Calculated properties

PBE+D3(BJ) predicts that ReMo2S5Se [#156] (+5.4% shear, axes [1-100] and [0001]) has a near-Fermi-level density of states (DOS, window half-width ≈ 0.2 eV) of 0.361 states/eV per atom, a spin polarisation of the electronic states near the Fermi level of 23.34 %, a largest on-site spin moment of 0.433 μ_B, an elastic strain energy of 4.618 meV atom⁻¹ and a shear stress σs of 1.660 GPa. Measurements on Ni (Fm-3m) find an ordered moment of 0.6 μB (fcc, for Ni, 0 K, neutron diffraction). LDA predicts that Ni (nickel) [#225] has a near-Fermi-level density of states (DOS, window half-width ≈ 0.2 eV) of 1.589 states/eV per atom, an average Fermi velocity of 2.997 10⁵ m/s, a spin polarisation of the electronic states near the Fermi level of -79.73 % and a largest on-site spin moment of 0.642 μ_B. In the lab, unstrained Na3Sb (α, P63/mmc) shows a band gap of 1.1 eV. HSE06@PBE predicts that Na3As-type sodium antimonide (biaxial ε∥ = +0.8%, (0001) plane) has a calculated smallest direct gap of 1.004 eV. PBE+D3(BJ) predicts that MoWS4 [#187] (ε = +2% along [11-20], all other strain components zero) has a mh* (harmonic average over directions) of 0.643 mₑ, an elastic strain energy of 4.751 meV atom⁻¹ and a stress along the uniaxial loading direction (positive for tension) of 4.491 GPa. PBEsol gives ZnCuMgO3 [#156] a density of 4.807 g/cm3, a mean nearest-neighbour distance of 1.949 Å, a lattice constant a of 3.212 Å, a length of lattice vector c of 7.779 Å and a mean Cu-site bond distance (CN = 4) of 1.956 Å. PBE gives MoTa [#65] (biaxial ε∥ = +1.5%, (100) plane) a distance from Mo to its farthest first-shell neighbor of 2.855 Å and a perpendicular strain ε⊥ along the (100) normal of -1.260 %. As measured, Ta5N6 (P63/mcm) has a volume of 10.92 Å³/atom (diffraction). MACE-MPA-0 (machine-learned potential) gives Ta5N6 [#193] a mean atomic volume of 11 Å^3/atom. GFN1-xTB (tight binding) predicts that Ti3CN2 [#11] (biaxial ε∥ = -3%, (001) plane) has a mean atomic volume of 9 Å^3/atom.